{"formula": "PbClF", "sg": "F4̄3m", "xc": "r²SCAN, of the electrons alone, at long wavelengths", "refractive index": 1.933, "birefringence": 0.000, "expt.": "PbClF (P4/nmm): refractive index = 2.15 (single crystal, at 420 nm)"}
{"formula": "Li2MgGeS4", "sg": "I-4", "xc": "r2SCAN", "density [g/cm³]": 2.37, "energy above competing phases [meV/atom]": 2, "cohesive energy [eV/atom]": 3.77}
{"formula": "Hg₃GeSeS₄", "sg": "P1", "xc": "r2SCAN", "net magnetic moment [μB per atom]": 0.00}
{"formula": "NaCdAs", "sg": "Pnma", "xc": "PBE", "net magnetic moment [μB per atom]": 0.00}
{"formula": "ordered CsI₂.₅Br₀.₅", "sg": "P2₁/m", "xc": "r²SCAN+rVV10", "largest Brillouin figure n⁷p²/ρv [10⁻⁹ m² s/kg]": 4124, "change of the mean refractive index with pressure [10⁻³ per GPa]": 103.96, "largest stress-optic coefficient [per TPa]": 141.22, "largest acousto-optic figure of merit for longitudinal sound [10⁻¹⁵ s³/kg]": 512.21}
{"formula": "Ca2H2Br", "sg": "P-3m1", "xc": "LDA", "formation energy [eV per atom]": -1.12}
{"formula": "RbSc₅Te₈", "sg": "C2/m", "xc": "r²SCAN+rVV10", "hole mass in the heaviest direction [mₑ]": 1.14, "holes' distance to the next band at their edge [eV]": 0.10, "electrons' least distance to the next band, among the states near their edge [eV]": 0.22, "holes' least distance to the next band, among the states near their edge [eV]": 0.01, "complexity factor of the electrons": 3.7}
{"formula": "ferroelectric LiNbO₃", "xc": "PBE0", "calculated least direct gap [eV]": 5.95, "density [g/cm³]": 4.67, "expt.": "smallest direct gap = 4.12 eV (optical absorption), density = 4.7 g/cm³ (point group 3m, single crystal)"}
{"formula": "ReO₂F", "sg": "Imma", "case": "wavelength: 633, thickness: 10", "xc": "r2SCAN", "least plasma energy over polarisations [eV]": 3.49, "width of the clear window above the lowest plasmon [eV]": 0.46, "reflectance at 633 nm [%]": 66, "plasmonic quality −ε1/ε2 at 633 nm": 1.46, "lightness L*": 85, "redness a*": -3}
{"formula": "CaLuReO₆", "sg": "P2", "xc": "r2SCAN", "formation energy [eV per atom]": -2.62}
{"formula": "KNaMg₂As₂", "sg": "P4mm", "xc": "DD-r²SCANH with spin-orbit coupling", "excess of the least direct gap over the band gap by DD-r2SCANH [eV]": 0.00}
{"formula": "BaCu", "sg": "P6₃/mmc", "case": "compare: elements", "xc": "LDA", "volume in LDA [Å³ per atom]": 31.69, "formation energy in LDA [eV per atom]": -0.033}
{"formula": "BaTeO3", "sg": "P21/m", "xc": "r²SCAN, of the electrons alone, at long wavelengths", "birefringence": 0.166, "refractive index": 1.929}
{"formula": "CuGeBO₄", "sg": "I4̄", "xc": "HSE06", "calculated least direct gap [eV]": 2.72}
{"formula": "ThReB₄", "sg": "Cmmm", "xc": "r2SCAN", "resistivity at 300 K [μΩ cm]": 22.9}
{"formula": "CsBiP2Se6", "sg": "P21", "xc": "at 0 K, r²SCAN+rVV10", "largest clamped Pockels coefficient r [pm/V]": 24.08, "clamped n³r in the best direction [pm/V]": 472.9, "largest clamped n³r over the permittivity along the field [pm/V]": 27.48}
{"formula": "Ba₂(NO₃)(OH)₃", "sg": "P6̄2m", "xc": "r2SCAN", "net magnetic moment [μB per atom]": 0.00}
{"formula": "SrNi2Ge", "sg": "P63/mmc", "xc": "phonons alone in PBEsol, at 300 K", "mean free path of electrons at 300 K [nm]": 9.5}
{"formula": "H₃AsO₃", "sg": "R3", "xc": "HSE06", "calculated band gap [eV]": 5.90}
{"formula": "Ni₃RuAl₄", "sg": "Im3̄m", "xc": "r2SCAN", "density [g/cm³]": 6.57, "energy above competing phases [meV/atom]": 19, "cohesive energy [eV/atom]": 5.04, "states at Fermi level [per eV per atom]": 0.45}
{"formula": "CsTaB₂O₆", "sg": "Cm", "xc": "r²SCANh", "net magnetic moment [μB per atom]": 0.00}
{"formula": "TiSb", "sg": "P6/mmm", "xc": "r2SCAN", "phonon-limited resistivity at 300 K along the best direction [μΩ cm]": 32.19, "ratio of the highest to the lowest resistivity by direction": 1.95, "phonon-limited resistivity at 77 K by Ziman's formula in r2SCAN [μΩ cm]": 5.55, "rise of the phonon-limited resistivity with temperature at 300 K in r2SCAN [% per K]": 0.37, "Drude lifetime of the electrons at 300 K in r2SCAN [fs]": 13.0, "plasma energy in r2SCAN [eV]": 3.13}
{"formula": "Zn3SbBr3", "sg": "Pmm2", "xc": "r²SCAN+rVV10", "Fröhlich coupling α of the electrons": 1.36, "binding of the electrons' large polaron [meV]": 23.8, "Fröhlich coupling α of the holes": 2.14, "binding of the holes' large polaron [meV]": 40.3, "mean energy of the longitudinal polar phonons [meV]": 17, "static permittivity behind the polarons": 10.1}
{"formula": "HfCu₂", "sg": "P6/mmm", "xc": "r2SCAN", "calculated band gap [eV]": 0.00}
{"formula": "Zr₃Pb", "sg": "Pm3̄m", "xc": "r2SCAN", "net magnetic moment [μB per atom]": 0.00}
{"formula": "RaHgTeS", "sg": "Cmc2₁", "case": "gap: own, wavelength: 589, thickness: 500", "xc": "r2SCAN", "birefringence at 589 nm": 0.207}
{"formula": "ScBiSb₂", "sg": "R3̄m", "xc": "r²SCAN+rVV10", "volume [Å³ per atom]": 28.6}
{"formula": "PdTeSe", "sg": "P3m1", "xc": "r2SCAN", "resistivity at 300 K [μΩ cm]": 26.4}
{"formula": "MgIr₄Al₃", "sg": "Im3̄m", "xc": "r2SCAN", "calculated band gap [eV]": 0.00}
{"formula": "Ba3MgTe2F4", "sg": "I-4m2", "xc": "r²SCAN with independent particles and HSE06's gap, where absorption reaches 1 per μm", "remark": "0.74 eV above the gap", "photon energy at which absorption reaches 1 per μm [eV]": 3.96}
{"formula": "MgGeAs₂", "sg": "I4̄2d", "xc": "r²SCAN+rVV10", "mean electron effective mass [electron masses]": 0.12}
{"formula": "orthorhombic LaScO₃", "sg": "Pnma", "xc": "HSE06", "calculated least direct gap [eV]": 5.85, "expt.": "band gap = 6.0 eV (onset of optical conductivity)"}